Compound  Symmetry  System  Theory  Remark  Result  experiment
In2Al2AsBi3  P-4m2  -  PBE0  doubtful: the run may have ended in a false, metastable or unconverged electronic or spin state  calculated band gap 0.00 eV  -
L11 PtCu  R-3m  +3% biaxial strain in the (11-20) plane  DFT-PBEsol  -  volume 13.9 Å³ per atom  -
beryllium (Be)  P6₃/mmc  -  DFT-PBEsol  -  volume 7.8 Å³ per atom  volume 8.11 Å³/atom (diffraction)
Ba₃OS₂  P3̄m1  uniaxial strain ∥ [11̄00]: +1.6%  DFT-r2SCAN  -  energy relative to the unstrained cell 1.012 meV/atom; uniaxial stress, positive in tension 0.696 GPa  -